Calculated properties

DFT (r2SCAN) run on In3GaSe4 (Cmmm), +1.5% uniaxial strain along [001] finished: average DOS within approximately ±0.2 eV of the Fermi level = 0.362 states/eV per atom, strain energy E_s = 0.940 meV atom⁻¹, uniaxial stress (tension positive) = 0.696 GPa
DFT (PBEsol) run on L12 PtFe3 (Pm-3m) finished: Θ_D (elastic) = 320.5 K
DFT (PBEsol) run on Mo (P63/mmc) finished: average DOS within approximately ±0.2 eV of the Fermi level = 1.283 states/eV per atom, average v_F = 5.257 10⁵ m/s
DFT (PBE) run on CaV2O6 (C2/m), at 6 GPa finished: wavenumber of the lowest-lying optical phonon at the Brillouin zone centre (negative if imaginary) = 149.8 cm^-1, ε_∞ (isotropic average) = 5.367, static refractive index n(0) averaged over directions = 2.317
hybrid DFT (HSE06) run on PbSnO₃ (#155) finished: calculated bandgap energy = 2.5 eV [measured: PbSnO3 (Fd-3m): band gap = 2.8 eV (powder, UV-vis diffuse reflectance)]
rev-vdW-DF2 run on ordered Sn₀.₇₅Ge₀.₂₅O (#12), +1.5% uniaxial strain parallel to [001] finished: m_h* (harmonic average over directions) = 2.327 m0, strain energy E_s = 0.150 meV atom⁻¹, uniaxial stress (tension positive) = 0.425 GPa
DFT (PBE) run on Hf₂TiNbN₄ (#74), Imma chemical order, 46% hetero-pairs finished: heat of formation = -1.5 eV/atom
vdW-DF run on MgI2 (R-3m) (remark: without LO-TO splitting) finished: top zone-centre optical mode = 271 cm^-1
PBE0 run on InGaScAlO₆ (#8), -1.2% equibiaxial strain in (001) finished: calculated direct band gap = 5.627 eV
hybrid DFT (HSE06) run on InGa3Te2Se2 (P3m1), at 4 GPa finished: calculated direct band gap = 0.818 eV
PET-OMAD-S (machine-learned potential) run on TlGaS₂ (#140) finished: volume per atom = 23 Å^3/atom
CHGNet 0.3.0 (machine-learned potential) run on ordered Hf₀.₅Zr₀.₅N (#12), -1.2% uniaxial strain parallel to [010] finished: strain energy E_s = 0.611 meV atom⁻¹, uniaxial stress (tension positive) = -1.448 GPa
DFT (PBE) run on FeB-type HfSi (#62), +1% uniaxial strain parallel to [100] finished: average DOS within approximately ±0.2 eV of the Fermi level = 0.228 states/eV per atom, strain energy E_s = 0.959 meV atom⁻¹, uniaxial stress (tension positive) = 1.751 GPa
DFT (PBEsol) run on Ca2TiVO6 (P4/mmm) (remark: doubtful) finished: mass density = 4.161 g/cm^3, mean NN distance = 2.043 Å, unit-cell parameter a = 5.374 Å, c = 3.800 Å, average distance from the V site to its 6 nearest neighbors = 1.881 Å
DFT (r2SCAN) run on LuAlHfO₅ (#38), P = 4 GPa finished: volume per atom = 13 Å^3/atom
SevenNet-l3i5 (machine-learned potential) run on InGaAlSb3 (P3m1) finished: heat of formation = -0.1 eV/atom